{"formula": "Al3PAs2", "sg": "Imm2", "xc": "r2SCAN", "average volume per atom [Å^3/atom]": 22.1}
{"formula": "Sb2O2Te", "sg": "I4/mmm", "xc": "r2SCAN", "average volume per atom [Å^3/atom]": 18.7}
{"formula": "In2SbTe", "sg": "P4/mmm", "xc": "r2SCAN", "average volume per atom [Å^3/atom]": 29.1}
{"formula": "AlGa4BN2As4", "sg": "Cm", "xc": "r2SCAN", "average volume per atom [Å^3/atom]": 17.3}
{"formula": "NiB (nickel boride)", "sg": "Pnma", "xc": "TM", "average volume per atom [Å^3/atom]": 7.9, "experiment": "NiB (Cmcm): volume = 8.02 Å³/atom (diffraction)"}
{"formula": "SrSnO2 (strontium tin oxide)", "sg": "Pmmn", "xc": "PBEsol", "average volume per atom [Å^3/atom]": 20.4}
{"formula": "Sc3ZnO (scandium zinc oxide)", "sg": "Pm-3m", "xc": "MS0", "average volume per atom [Å^3/atom]": 16.7}
{"formula": "BiInOTe", "sg": "Cmme", "case": "at 1.5 gigapascals", "xc": "MACE-MPA-0 (machine-learned potential)", "average volume per atom [Å^3/atom]": 24.2}
{"formula": "Mo2SnN (molybdenum tin nitride)", "sg": "R3m", "xc": "HSE12s", "average volume per atom [Å^3/atom]": 14.5}
{"formula": "MoPt3 intermetallic", "sg": "R-3m", "xc": "EAM (force field)", "average volume per atom [Å^3/atom]": 15.2}
{"formula": "quartz (SiO2)", "sg": "P3221", "case": "at 12 gigapascals", "xc": "PBEsol", "average volume per atom [Å^3/atom]": 10.4, "experiment": "SiO2 (P3221) at ambient pressure: volume = 12.56 Å³/atom (diffraction)"}
{"formula": "LiO", "sg": "C2/m", "case": "-1.2% uniaxial strain along [010]", "xc": "r2SCAN", "average volume per atom [Å^3/atom]": 8.7, "experiment": "unstrained LiO (P63/mmc): volume = 8.37 Å³/atom (diffraction)"}
{"formula": "ZnAg2SiSe3S", "sg": "Pmn21", "xc": "PET-OMat-S+D3(BJ) (machine-learned potential)", "average volume per atom [Å^3/atom]": 22.9}
{"formula": "TiCr2 intermetallic", "sg": "Fd-3m", "case": "+0.5% [111] uniaxial strain", "xc": "r2SCAN", "average volume per atom [Å^3/atom]": 13.3, "experiment": "unstrained TiCr2 (P63/mmc): volume = 14.05 Å³/atom (diffraction)"}
{"formula": "Ca2CN2F2", "sg": "P-3m1", "xc": "PET-MAD-S 1.6 (machine-learned potential)", "average volume per atom [Å^3/atom]": 14.2}
{"formula": "Rb2SO2F4", "sg": "I4/mmm", "xc": "LDA", "average volume per atom [Å^3/atom]": 14.6}
{"formula": "MgZrZn intermetallic", "sg": "P4/nmm", "case": "(001) plane strained biaxially by +2.4%", "xc": "r2SCAN", "average volume per atom [Å^3/atom]": 19.6}
{"formula": "Ta2CoAl3 intermetallic", "sg": "R-3m", "xc": "LDA", "average volume per atom [Å^3/atom]": 14.1}
{"formula": "Y2La2TeSe3At4", "sg": "Cm", "xc": "SCAN+rVV10", "average volume per atom [Å^3/atom]": 37.9}
{"formula": "Ni2GaAl", "sg": "P4/mmm", "xc": "r2SCAN", "average volume per atom [Å^3/atom]": 11.8}
{"formula": "HfZrVN3 (hafnium zirconium vanadium nitride)", "sg": "P3m1", "xc": "PET-OMat-S (machine-learned potential)", "remark": "not the ground state", "average volume per atom [Å^3/atom]": 11.0}
{"formula": "BiRbFr2H2F4", "sg": "I4/mmm", "xc": "N12", "average volume per atom [Å^3/atom]": 23.9}
{"formula": "Sc3N2 (scandium nitride)", "sg": "P-3m1", "xc": "HSEsol+SOC", "average volume per atom [Å^3/atom]": 13.7}
{"formula": "SrAsH", "sg": "P21/m", "case": "(010) plane strained biaxially by -1.6%", "xc": "rVV10+SOC", "average volume per atom [Å^3/atom]": 22.1}
{"formula": "TaPd2Al intermetallic", "sg": "P4/mmm", "case": "(001) plane strained biaxially by -1%", "xc": "PBEsol", "average volume per atom [Å^3/atom]": 14.8}
{"formula": "Cs3LiBr4 (cesium lithium bromide)", "sg": "Pm-3m", "xc": "AM05", "average volume per atom [Å^3/atom]": 44.2}
{"formula": "SrRhGe3 (strontium rhodium germanide)", "sg": "I4mm", "case": "at 2.5 gigapascals", "xc": "r2SCAN+SOC", "average volume per atom [Å^3/atom]": 19.6}
{"formula": "AgCd2GaS4 (silver cadmium gallium sulfide)", "sg": "I-42m", "xc": "r2SCAN", "average volume per atom [Å^3/atom]": 23.4, "experiment": "AgCd2GaS4 (Pmn21): volume = 23.30 Å³/atom (293 K, diffraction)"}
{"formula": "OsPt5 intermetallic", "sg": "Cmmm", "xc": "AM05", "average volume per atom [Å^3/atom]": 14.7}
{"formula": "LaPdIn2 intermetallic", "sg": "Cmcm", "xc": "MACE-MPA-0 (machine-learned potential)", "average volume per atom [Å^3/atom]": 24.2, "experiment": "volume = 23.24 Å³/atom (diffraction)"}
{"formula": "HfZr2O6", "sg": "Cm", "xc": "r2SCAN", "average volume per atom [Å^3/atom]": 13.6}
{"formula": "Hg2Br3I", "sg": "Cm", "case": "at 1 gigapascals", "xc": "SevenNet-l3i5+D3(BJ) (machine-learned potential)", "average volume per atom [Å^3/atom]": 30.6}